Simulation summary

We ran r2SCAN ΔSCF on an added Al atom (bonded to 2 O at 1.77 to 1.81 Å and 2 N at 1.86 to 1.90 Å; 0.9 Å outside the electrode's outer plane) at Al on Ti's site (0.9 Å outside the electrode's outer plane) in a stack of metal-insulator-metal stack (amorphous HfO2, TiN(001) electrodes, O excess of 5.2 atoms/nm²) (remark: atoms' shifts narrowly missed their lab check; one small model of the interface; the stack has a lower, rebuilt form; includes a wider rearrangement of the stack; atoms move off their sites; the oxide's binding energies are probably too high) and found that its Al 2p core-level binding energy referenced to EF and calibrated against one experimental peak is 73.48 eV.
When the gas-phase silylation reaction MoOCl3 + SiHCl3 → MoO(SiCl3)Cl2 + HCl is calculated with r2SCAN-D4//ωB97X-D3(BJ) (remark: not checked against measurements), the enthalpic barrier at 298 K from infinitely separated reactants along the doublet reaction path is 108.7 kJ/mol.
When a single Cl dopant replacing a host atom 4.5 Å under the Pd(111) surface is calculated with r2SCAN+rVV10 on rescaled rev-vdW-DF2 geometries (remark: the same calculation in rev-vdW-DF2 missed its lab check on pure metals), the substitutional formation energy E_f (μ_Cl from gaseous HCl minus 1/2 H2, μ_Pd from bulk solid Pd) is 2.12 eV.
When the dissociation of adsorbed SiH3Cl into adsorbed SiH2Cl and adsorbed H on the Ru/Si-terminated (110) surface of CsCl-type RuSi is calculated with harmonic transition-state theory on r2SCAN+rVV10//rev-vdW-DF2 (remark: the same calculation in rev-vdW-DF2 missed its lab check on barriers; it probably has a faster way to split), the log10 of the forward rate constant in s⁻¹ at 200 °C is 9.4, the log10 of the forward rate constant in s⁻¹ at 300 °C is 10.1, the log10 of the forward rate constant in s⁻¹ at 400 °C is 10.7, the common logarithm of the rate constant of the back reaction in s⁻¹ per site, at 300 °C and unit coverages is 9.9 and the log10 of the probability of reaction per surface impingement from the gas at 300 °C is 0.0.
We ran PBEsol on rescaled r2SCAN geometries on a free-standing 1.42 nm thick (111) film of cubic Ag (space group Fm-3m) (at 300 K, for charge transport in the [10-1] direction in a slab of 6 atomic planes) (remark: not checked against measurements) and found that its ballistic-limit G/W (chemical potential shift Δμ = -0.2 eV) is 16.6 G₀/nm, its ballistic-limit G/W (chemical potential shift Δμ = -0.1 eV) is 16.5 G₀/nm, its ballistic-limit G/W (chemical potential shift Δμ = +0.1 eV) is 17.0 G₀/nm and its ballistic-limit G/W (chemical potential shift Δμ = +0.2 eV) is 17.4 G₀/nm.
We ran transition-state theory on rev-vdW-DF2//r2SCAN+rVV10 on tetrakis(tert-butoxo)hafnium adsorbed on a full inhibitor layer of trimethoxy(propyl)silane (bound by Si(nPr)(OMe)3 → SiC5H13O2* + CH2O* + ½ H2; 2.0 per nm²) on clean tungsten (110) surface (lateral cell area: 1.48 nm²) (remark: not checked against measurements; with estimated vibrations) and found that its base-10 logarithm of the rate constant for desorption of the intact molecule in s⁻¹ at 150 °C is 11.4.
We ran rev-vdW-DF2 on the Fe_W-V_Se defect pair in a free-standing 2H-WSe2 monolayer and found that its stable charge state at midgap Fermi level is 0.00 e.
We ran LAK on r2SCAN geometries on a Ga atom (bonded to 4 O; 3.08 Å from the defect) at an O vacancy (charge 0; the missing O was bonded to 1 In and 2 Ga; nearest metals Ga at 1.6 Å, In at 2.2 Å, Ga at 3.1 Å, Ga at 3.7 Å and In at 3.8 Å) in amorphous In-Ga oxide (In:Ga = 1:1) (remark: such values missed their lab check; a learned potential made the glass) and found that its ⁷¹Ga C_Q is 27.5 MHz.
When cation-anion co-doped m-HfO2 (P21/c), V on 6.25% of cation sites, N on 3.12% of anion sites (fully relaxed Hf30V2O62N2 supercell, one special quasi-random structure) is calculated with HSE06 (remark: not checked against measurements), the smallest of the three pseudocubic lattice parameters is 5.124 Å, the intermediate pseudocubic lattice parameter is 5.144 Å and the long-axis lattice parameter of the pseudocubic cell is 5.302 Å.
When GaN (P63mc) with Si on 2.78% of the Ga sites (1.2×10²¹ cm⁻³) (periodic array of neutral dopants, at the undoped r2SCAN lattice, no spin-orbit coupling) is calculated with LAK on r2SCAN geometries (remark: not checked against measurements), the electron Fermi energy (EF − Ec) from the unperturbed host band structure at the same carrier concentration is 1.299 eV and the rigid-band density of states at the Fermi level of the undoped host at the same electron concentration is 2e+21 per eV per cm³.
When the band of the N-C stretch of CH3 bonded to N (mixed with the N-C stretch of CH2 bonded to C and N; skeletal bend at Hf bonded to three N and O; the higher in wavenumber of 2 such; 2 modes per cell) at the reacting site after the step O-H* + Hf(NEtMe)4 → O-Hf(NEtMe)3* + HNEtMe on Si(100)-(2×1) with 0.5 ML OH and 0.5 ML H (one of each on every dimer, OH all on one side of the row) (lateral cell size 1.2 nm²) is calculated with PBEsol (remark: not checked against measurements; the product may have lower forms; rough, from few k-points), the IIR per cell (in-plane, x + y) is 58 km/mol.
We ran transition-state theory on ωB97M-V//r2SCAN+rVV10 on the reaction OH* + AcOH → OAc* + H2O (AcOH = acetic acid) on β-phase Si3N4(0001) covered by 6.0 OH and 6.0 NH per nm² (surface cell area 1.50 nm², p = 10 Pa) (remark: r2SCAN+rVV10 missed its lab check on sticking probabilities; the slab has a lower form) and found that its lg(r_net / s⁻¹) per site, competing pathways excluded, T = 150 °C is -14.3, its lg(r_net / s⁻¹) per site, competing pathways excluded, T = 250 °C is -11.7, its lg(r_net / s⁻¹) per site, competing pathways excluded, T = 350 °C is -10.0 and its lg(r_net / s⁻¹) per site, competing pathways excluded, T = 450 °C is -8.7.
We ran ωB97M-V without VV10//ωB97X-D3(BJ) on gaseous AsH2(SH) (name: (sulfanyl)arsine) and found that its electric dipole moment is 1.06 D.
When rs-MgO (16-f.u. supercell, 1 Mg replaced with Be) ((001) film coherently strained by -1% in plane, Cm space group) is calculated with PBEsol (remark: not checked against measurements), the strain energy relative to the unstrained cell is 3.5 meV per formula unit and the average in-plane stress (tensile positive) is -3.1 GPa.
We ran ωB97M-V//PBE0-D3(BJ) on the gas-phase reaction [HfEt4]2 → 2 HfEt4 (remark: not checked against measurements) and found that its heat of dissociation at 298 K is 66.2 kJ/mol, its ΔrG (298 K, 1 bar) is -18 kJ/mol, its ΔrG (500 K, 1 bar) is -70 kJ/mol and its ΔrG (700 K, 1 bar) is -120 kJ/mol.
We ran rev-vdW-DF2 on a cubic Ir(111) slab (space group Fm-3m) (remark: not checked against measurements) and found that its work function φ is 5.74 eV. In the lab, Ir (fcc, Fm-3m) shows a work function of 5.7 eV ((111) face).
We ran transition-state theory on rev-vdW-DF2//r2SCAN+rVV10 on the reaction O-H* + Mo(PhEt)2 → O-Mo(PhEt)(PhEt·H)* (Mo(PhEt)2 = bis(ethylbenzene)molybdenum) at a full inhibitor layer of acetic acid (bound by AcOH + OH* → C2H3O2* + H2O; 5.4 per nm²), less one molecule per cell, on a-Al2O3 with a surface OH coverage of 7.2 per nm² (surface cell area 1.11 nm², p = 10 Pa) (remark: not checked against measurements; a surface atom is drawn up, over an unknown barrier; an unconfirmed saddle; one patch of a glass that a learned potential made; the product can fall back, so it assumes a further step that takes 1 s; the reference layer relaxed to a lower form; the slab has a lower form; with estimated vibrations) and found that its lg(r_net / s⁻¹) per site, competing pathways excluded, T = 150 °C is -36.2, its lg(r_net / s⁻¹) per site, competing pathways excluded, T = 250 °C is -32.4 and its lg(r_net / s⁻¹) per site, competing pathways excluded, T = 350 °C is -29.8.
When the reaction AlH3* → AlH2* + H* on Al/Ir-terminated IrAl(110) is calculated with rev-vdW-DF2 (remark: this method missed its lab check), the transition-state level on the energy profile, with the gas-phase reactant as zero is -3.61 eV.
We ran B2GP-PLYP-D3(BJ)//ωB97X-D3(BJ) on the gas-phase ion-pair formation e⁻ + GaMe(OSiH3) → GaMe⁺ + SiH3O⁻ + e⁻ (remark: not checked against measurements) and found that its 0 K thermochemical limit for the reaction is 7.83 eV.
We ran scalar-relativistic r2SCAN on an isolated neutral B–Cu atom pair (ΔE = E_pair − ΣE_atom, lowest electronic state identified) (remark: not checked against measurements) and found that its V(r = 1.4 Å) is 0.140 eV, its V(r = 1.5 Å) is -1.248 eV and its V(r = 1.6 Å) is -2.092 eV.
When a polar Pca2_1 Hf0.5Zr0.5O2(001) slab between the O faces of two RuO2(100) electrodes shorted together (8 cation planes thick, ordered alloy, rutile RuO2 strained to fit the film, abrupt single-domain model, polarization counted from cubic fluorite, polarized from bottom to top, with one O vacancy in the outermost layer at the top interface, one per 79 Å², neutral cell, planes counted from the interface that the polarization points away from) is calculated with r2SCAN+rVV10 (remark: not checked against measurements; the film became distorted at an interface), the plane-resolved DOS at E = EF in cation plane no. 1 is 0.056 per eV per cation, the plane-resolved DOS at E = EF in cation plane no. 2 is 0.0030 per eV per cation, the plane-resolved DOS at E = EF in cation plane no. 3 is 0.00040 per eV per cation, the plane-resolved DOS at E = EF in cation plane no. 4 is 3e-05 per eV per cation, the plane-resolved DOS at E = EF in cation plane no. 5 is 1.1e-05 per eV per cation and the plane-resolved DOS at E = EF in cation plane no. 6 is 0.00011 per eV per cation.
When a Zn atom (bonded to 4 O at 1.92 to 2.07 Å) in amorphous In-Ga-Zn oxide (In:Ga:Zn = 1:1:4) (defect-free, quenched sample 4) is calculated with r2SCAN (remark: such values missed their lab check; a learned potential made the glass; the sign means little, as η is near 1), the ⁶⁷Zn NMR quadrupolar coupling parameter C_Q is -19.9 MHz and the electric-field-gradient (EFG) asymmetry η is 0.92.
We ran transition-state theory on r2SCAN+rVV10 on the reaction Si-O + HBr → Si-Br + H-O of one molecule with one Si-O bond in SiO2 in the amorphous state (attack on the Si of an SiO4 unit at one 1.63 Å bond chosen for a low saddle point, leaving O shared by 2 Si with a bridging angle of 122°) (remark: not checked against measurements; a learned potential made the glass; rough, as the saddle's unstable mode wasn't resolved; no tunnelling or back reaction) and found that its log10 of the pre-exponential factor in s⁻¹ at 25 °C, including the zero-point contribution is 9.6, its lg k at 400 °C (rate constant k in s⁻¹, reactant molecule already beside the bond) is 1.1, its reaction rate per bond at 400 °C in equilibrium with a gas reservoir at 1 bar (log10 of the value in s⁻¹) is -1.3, its log10 of the pre-exponential factor in s⁻¹ at 400 °C, including the zero-point contribution is 10.3, its lg k at 900 °C (rate constant k in s⁻¹, reactant molecule already beside the bond) is 5.2 and its reaction rate per bond at 900 °C in equilibrium with a gas reservoir at 1 bar (log10 of the value in s⁻¹) is 1.5.
When Zr(NMe2)4 adsorbed on bare rutile TiO2(110) (coverage 0.87 per nm², intact) is calculated with r2SCAN+rVV10 (remark: partly dissociated, with a bond stretched by over 18%; the gap nearly closes, so it's sensitive to the cell and method; at best metastable, as a reacted form is lower in r2SCAN+rVV10), the deformation energy of the substrate is 3.01 eV, the adsorbate deformation energy is 3.83 eV, the interaction term of the adsorption energy, with adsorbate and surface in their deformed geometries is -9.65 eV and the non-local dispersion part of the adsorption energy is -1.23 eV.
When the reaction Ru(tmm)(CO)3 → Ru(tmm)(CO)2* + CO* (Ru(tmm)(CO)3 = tricarbonyl(trimethylenemethane)ruthenium) at a full inhibitor layer of butanethiol (bound by BuSH → C4H9S* + ½ H2; 5.4 per nm²), less one molecule per cell, on clean platinum (111) surface (surface cell area 1.67 nm², p = 10 Pa) is calculated with transition-state theory on rev-vdW-DF2//r2SCAN+rVV10 (remark: not checked against measurements; a higher saddle may lie on the way; from a constrained structure, not a true saddle; with estimated vibrations), the log10 k_fwd (k_fwd in s⁻¹, adsorbed reactant) at 250 °C is 4.2.
We ran r2SCAN + a Boltzmann size-effect model on cubic Li2RhAl (space group F-43m) (monocrystalline with (111) top facet, current flow along [10-1], zero surface specularity) (remark: not checked against measurements; its bulk resistivity comes from a calculation that missed its lab check) and found that its electrical resistivity as a 5 nm thin film at 295 K is 15.6 μΩ-cm, its electrical resistivity as a 10 nm thin film at 295 K is 11.6 μΩ-cm and its electrical resistivity as a 20 nm thin film at 295 K is 9.40 μΩ-cm.
When the reaction MoI4(g) + 4/3 BH3(g) → Mo(s) + 4/3 BI3(g) + 2 H2(g) is calculated with RPBE//rev-vdW-DF2 (remark: this method missed its lab check, putting depositions too far uphill), the ZPE-uncorrected reaction energy (electronic energies only) is -0.82 eV, the Gibbs reaction energy at 200 °C, all gases at 1 bar each is -1.29 eV, the Gibbs reaction energy at 300 °C, all gases at 1 bar each is -1.36 eV and the Gibbs reaction energy at 400 °C, all gases at 1 bar each is -1.43 eV.
When interstitial H near the Si(001)/Si3N4 interface (0.3 Å into Si from interface 2, 1 N bond(s) at q = +1, 1 Si bond(s) at q = -1) is calculated with r2SCAN (remark: one site in one model; the same calculation in HSE06 missed its lab check), the (+1/-1) charge transition level above the Si VBM is 0.27 eV.
When gaseous GaMe(OtBu) (name: (tert-butoxo)(methyl)gallium) is calculated with ωB97M-V without VV10//ωB97X-D3(BJ) (remark: not checked against measurements), the average static electronic dipole polarizability is 15.7 Å3.
We ran harmonic transition-state theory on RPBE//rev-vdW-DF2 on the reaction TiCpCl* → TiCl* + (Cp)* on N/Ti-terminated TiN(100) and found that its log10 of the forward rate constant in s⁻¹ at 200 °C is -8.7, its log10 of the forward rate constant in s⁻¹ at 300 °C is -4.7, its log10 of the forward rate constant in s⁻¹ at 400 °C is -1.9 and its common logarithm of the rate constant of the back reaction in s⁻¹ per site, at 300 °C and unit coverages is 11.8.
When the point defect Si_i in wurtzite CdS (μi = μi(pure element) for every species) is calculated with HSE06 (remark: a lower state may be missing; not checked against measurements), the formation energy with the Fermi level at midgap is 2.28 eV, the most stable charge state with the Fermi level at midgap is 2 e, the energy of formation for net charge +2 with the electron chemical potential at the VBM is 0.05 eV and the energy of formation for net charge 0 with the electron chemical potential at the VBM is 3.83 eV.
We ran ωB97M-V//ωB97X-D3(BJ) on gaseous RhOCl2 (name: dichlorooxorhodium) and found that its Rh 4d component of the MO hosting the attached electron after geometry relaxation of the anion is 48 %, its Cl 3p component of the MO hosting the attached electron after geometry relaxation of the anion is 27 %, its O 2p component of the MO hosting the attached electron after geometry relaxation of the anion is 23 % and its excess-electron orbital RMS radius (optimised anion) is 1.7 Å.